Computed values

* orthorhombic AlTaO4 (space group Cmmm): SG4 volume 10.3 Å³ per atom; vs experimental value: AlTaO4 (C2/m): volume = 11.73 Å³/atom (diffraction)
* Nb3Al5 (space group Cmmm): DFT (r2SCAN) formation energy -0.37 eV per atom